When tetragonal nickel(II) oxide (I4/mmm) (spins parallel) is calculated with LDA (remark: doubtful), the volume is 8.3 Å³ per atom. In the lab, NiO (Fm-3m) shows a volume of 9.11 Å³/atom (diffraction).